Calculated properties

With r2SCAN+rVV10, we obtain for C4H16B5NO11 in P1 an atomic volume of 9.0 Å3/atom. When it is measured, the volume is 9.50 Å³/atom (120 K, diffraction).